{"formula": "CaHfAs2", "sg": "R-3m", "case": "+1% biaxial strain in the (0001) plane", "xc": "rev-vdW-DF2", "density of states within about 0.2 eV of the Fermi level [states/eV per atom]": 0.138, "energy relative to the unstrained cell [meV/atom]": 1.958, "mean in-plane stress, positive in tension [GPa]": 1.360}
{"formula": "monoclinic lithium metavanadate", "case": "+3% uniaxial strain along [001], other dimensions held", "expt.": "unstrained LiVO3 (C2/c): band gap = 3.1 eV (powder, 295 K, diffuse reflectance)", "xc": "DFT (PBEsol)", "theoretical band gap [eV]": 3.05}
{"formula": "SnGe3O8", "sg": "Immm", "case": "+2.4% uniaxial strain along [010]", "xc": "DFT (PBEsol)", "longest distance from O to its first shell of neighbours [Å]": 2.040, "mean transverse strain [%]": -0.282}
{"formula": "CsI", "sg": "Fm-3m", "case": "+2% biaxial strain in the (111) plane", "xc": "DFT (PBE)", "energy relative to the unstrained cell [meV/atom]": 1.591, "mean in-plane stress, positive in tension [GPa]": 0.206}
{"formula": "hexagonal FeHf", "sg": "P6̄m2", "xc": "DFT (PBE)", "magnetic moment [μB per atom]": 0.00}
{"formula": "trigonal SnVSe₄", "sg": "P3m1", "xc": "PBE+D3(BJ)", "lattice constant a [Å]": 3.644, "lattice constant c [Å]": 11.79, "density [g/cm³]": 5.943, "mean distance to the nearest neighbour [Å]": 2.611, "shortest distance from Se to its first shell of neighbours [Å]": 2.540, "longest distance from Se to its first shell of neighbours [Å]": 2.684}
{"formula": "tetragonal Zn₅AgNi₄", "sg": "P4/mmm", "case": "+1.5% uniaxial strain along [110], other dimensions held", "xc": "PET-OMat-S (machine-learned potential)", "energy relative to the unstrained cell [meV/atom]": 1.710, "uniaxial stress, positive in tension [GPa]": 2.800}
{"formula": "trigonal AlGaCu₂O₄", "sg": "P3̄m1", "case": "+2% biaxial strain in the (0001) plane", "xc": "DFT (PBE)", "lowest optical phonon at the zone centre (negative if imaginary) [cm⁻¹]": 61.66}
{"formula": "orthorhombic Al₅P₄As", "sg": "Imm2", "case": "-2% uniaxial strain along [100]", "xc": "WC", "volume [Å³ per atom]": 21.0}
{"formula": "monoclinic Sc₂Cu₂S₃Se", "sg": "C2", "case": "-3% uniaxial strain along [100], other dimensions held", "xc": "DFT (PBEsol)", "mean distance to the nearest neighbour [Å]": 2.311, "shortest distance from Cu to its first shell of neighbours [Å]": 2.247, "longest distance from Cu to its first shell of neighbours [Å]": 2.410}
{"formula": "monoclinic MgCaTe₄", "sg": "P2₁/c", "xc": "LAK", "remark": "doubtful", "electron effective mass [electron masses]": 0.88}
{"formula": "SnSiO4", "sg": "P63", "case": "at 12 GPa", "xc": "DFT (PBEsol)", "theoretical smallest direct gap [eV]": 3.103}
{"formula": "rhombohedral SnMnSe₃", "sg": "R3", "case": "+2% uniaxial strain along [0001], other dimensions held", "xc": "WC", "magnetic moment [μB per atom]": 0.70}
{"formula": "shandite-type Sn₂Ni₃S₂", "case": "+3% biaxial strain in the (11-20) plane", "xc": "DFT (PBE)", "density of states within about 0.2 eV of the Fermi level [states/eV per atom]": 0.542}
{"formula": "rhombohedral NiKP₃O₉", "sg": "R3", "expt.": "volume = 14.58 Å³/atom (diffraction)", "xc": "DFT (PBE)", "volume [Å³ per atom]": 15.2}
{"formula": "hexagonal tungsten disilicide", "case": "-1% biaxial strain in the (11-20) plane", "xc": "DFT (PBEsol)", "lowest optical phonon at the zone centre (negative if imaginary) [cm⁻¹]": 157.0}
{"formula": "monoclinic CrS₂O₆", "sg": "P2₁/c", "xc": "DFT (r2SCAN)", "magnetic moment [μB per atom]": 0.22}
{"formula": "orthorhombic magnesium aluminate (MgAl₂O₄)", "sg": "Imma", "case": "+2.4% biaxial strain in the (010) plane", "expt.": "unstrained MgAl2O4 (Fd-3m): volume = 9.87 Å³/atom (diffraction)", "xc": "r2SCAN+D4", "volume [Å³ per atom]": 9.5}
{"formula": "trigonal Ga₃In₂YSc₃As₉", "sg": "P31m", "xc": "vdW-DF", "density of states within about 0.4 eV of the Fermi level [states/eV per atom]": 0.340}
{"formula": "tetragonal PdCo₂Mn", "sg": "P4mm", "xc": "DFT (r2SCAN)", "magnetic moment [μB per atom]": 1.95}
{"formula": "orthorhombic VTaO₄", "sg": "Cmmm", "case": "+1.6% biaxial strain in the (001) plane", "xc": "DFT (PBE)", "theoretical band gap [eV]": 0.00}
{"formula": "monoclinic CsGeI₂Br", "sg": "C2", "xc": "DFT (PBE)", "theoretical band gap [eV]": 1.50}
{"formula": "HfZr3O8", "sg": "Pmm2", "case": "+2% uniaxial strain along [010]", "xc": "DFT (PBEsol)", "longest distance from Hf to its first shell of neighbours [Å]": 2.079, "mean transverse strain [%]": -0.639}
{"formula": "hexagonal BiRuZr", "sg": "P6̄2m", "case": "at 6 GPa", "xc": "DFT (PBEsol)", "lattice constant a [Å]": 6.834, "lattice constant c [Å]": 4.227, "density [g/cm³]": 11.69, "mean distance to the nearest neighbour [Å]": 2.750, "shortest distance from Ru to its first shell of neighbours [Å]": 2.657, "longest distance from Ru to its first shell of neighbours [Å]": 3.314}
{"formula": "monoclinic Fe₂Pd", "sg": "C2/c", "xc": "MACE-MPA-0 (machine-learned potential)", "remark": "without LO-TO splitting", "highest zone-center phonon [cm⁻¹]": 214}
{"formula": "orthorhombic SrBaF₂Cl₂", "sg": "Imma", "case": "+0.75% uniaxial strain along [001]", "xc": "PET-MAD-S 1.6 (machine-learned potential)", "volume [Å³ per atom]": 21.8}
{"formula": "orthorhombic Li₅PS₄Cl₂", "sg": "Amm2", "case": "-1.5% uniaxial strain along [010]", "xc": "DFT (PBE)", "electron effective mass [electron masses]": 1.23}
{"formula": "K3Cl2Br", "sg": "P-3m1", "xc": "PBE0@PBE", "theoretical band gap [eV]": 6.47}
{"formula": "ZrPtSe2Te2", "case": "sheet, +1.5% biaxial strain in its plane", "xc": "DFT (r2SCAN)", "energy relative to the unstrained cell [meV/atom]": 4.275, "mean in-plane stress, positive in tension [N/m]": 1.099}
{"formula": "cubic Cr₄FeNiS₈", "sg": "F4̄3m", "xc": "DFT (PBE)", "remark": "not the ground state; doubtful", "density of states within about 0.4 eV of the Fermi level [states/eV per atom]": 0.550, "spin polarisation near the Fermi level [%]": 11.23, "largest spin moment on one atom [μB]": 2.476}
{"formula": "NaLi2CuO2", "sg": "I4mm", "xc": "MACE-MPA-0 (machine-learned potential)", "lowest optical phonon at the zone centre (negative if imaginary) [cm⁻¹]": 148.8}
{"formula": "tetragonal Ni₂Y₂Mg", "sg": "P4/mbm", "xc": "DFT (PBE)", "lattice constant a [Å]": 7.323, "lattice constant c [Å]": 3.766}